Computed values

EAM (force field) run on CuAl2 in #164, (11-20) in-plane biaxial strain of +3% (remark: doubtful: it relaxed to a cell whose proportions differ from the given one's by over 8%) finished: lowest zone-center optical phonon frequency (negative if imaginary) = 87.20 cm^-1
DFT (PBE) run on Be3ZnO4 in Amm2, +2.25% uniaxial strain along [010], other dimensions held finished: hole conductivity effective mass (directional harmonic mean) = 1.317 m_e, ΔE vs. the undeformed cell = 3.341 meV atom⁻¹, uniaxial stress σ (positive in tension) = 5.819 GPa
GFN1-xTB (tight binding) run on TiMo2NbS8 in P3m1, +2% biaxial strain in the (0001) plane finished: average volume per atom = 17.7 Å^3/atom
PBEsol+D3(BJ) run on CdZnAsCl in R3m finished: lowest zone-center optical phonon frequency (negative if imaginary) = -36.38 cm^-1
DFT (PBE) run on fcc Ni, (111) in-plane biaxial strain of +2.4% finished: near-Fermi-level density of states (DOS, window half-width ≈ 0.2 eV) = 1.751 states/eV per atom, average vF = 2.679 10⁵ m/s, spin polarization P close to the Fermi level = -79.51 %, largest local spin magnetic moment μ_spin = 0.635 μ_B, ΔE vs. the undeformed cell = 14.69 meV atom⁻¹, mean in-plane stress σ∥ (positive = tensile) = 8.591 GPa [experiment: unstrained Ni (Fm-3m): ordered moment = 0.62 μB (for Ni, neutron scattering)]
DFT (PBEsol) run on WMoO6 in #99, +3% axial strain in the [100] direction (remark: doubtful: the gap is so narrow that the bands may be crossed or inverted) finished: calculated lowest direct band-gap energy E_dir = 0.087 eV
HSE06@PBE run on Sn3Sr2BaO9 in #123 finished: calculated energy gap = 2.93 eV
HSE06+D3(BJ)-ATM run on GaInSc2O6 in #146, (11-20)-plane biaxial strain: +2%, cell clamped out of plane finished: calculated energy gap = 5.13 eV
PBE+D3(BJ) run on CrO3 in Ama2, -1.2% biaxial strain in the (001) plane finished: average volume per atom = 14.3 Å^3/atom [experiment: unstrained CrO3 (Ama2): volume = 14.71 Å³/atom (diffraction)]
DFT (PBE) run on wurtzite ZnS in P63mc, started as wurtzite finished: average volume per atom = 20.6 Å^3/atom [experiment: volume = 19.81 Å³/atom (diffraction)]
DFT-LDA run on Mo3WTe8 in #6 finished: near-Fermi-level density of states (DOS, window half-width ≈ 0.4 eV) = 0.359 states/eV per atom
vdW-DF-cx run on Ba2S3 in I41md, +4.5% uniaxial strain along [001] finished: average volume per atom = 28.5 Å^3/atom
DFT (PBE) run on ScInBN3 in P-3m1 finished: average volume per atom = 13.2 Å^3/atom
r2SCAN meta-GGA run on Sn2C5Si in R3m finished: calculated energy gap = 0.00 eV
PET-OMat-S+D3(BJ) (machine-learned potential) run on AlGa4In2Sb7 in #44 finished: elastic Debye temperature θD = 230.4 K
r2SCAN meta-GGA run on In4CuAg in #97 finished: lowest zone-center optical phonon frequency (negative if imaginary) = 57.41 cm^-1
PET-MAD-S 1.6 (machine-learned potential) run on anti-ReO3 Cu3N finished: lowest zone-center optical phonon frequency (negative if imaginary) = 89.51 cm^-1
r2SCAN meta-GGA run on fcc Pt finished: bulk modulus B0 = 273 GPa [experiment: bulk modulus = 277 GPa (298 K)]
DFT-LDA run on ReVS2Te2 in #187, (0001)-plane biaxial strain: +3%, cell clamped out of plane finished: calculated energy gap = 0.00 eV
LAK run on CaHF in #216 finished: formation enthalpy = -2.50 eV atom⁻¹
DFT (PBEsol) run on B1 TlCl finished: average volume per atom = 31.7 Å^3/atom [experiment: TlCl (Pm-3m): volume = 29.68 Å³/atom (diffraction)]
MACE-MPA-0 (machine-learned potential) run on PbRu2Si in #4 finished: G_VRH = 53.60 GPa, isotropic Young's modulus in the Voigt–Reuss–Hill (VRH) scheme = 143.1 GPa
PET-OMat-S (machine-learned potential) run on Fe2CuSr3O6 in #123, (001) in-plane biaxial strain of +0.8% finished: average volume per atom = 14.2 Å^3/atom
DFT (PBEsol) run on Cd2InVO6 in C2/m, -1% uniaxial strain along [001] finished: ΔE vs. the undeformed cell = 0.870 meV atom⁻¹, uniaxial stress σ (positive in tension) = -2.284 GPa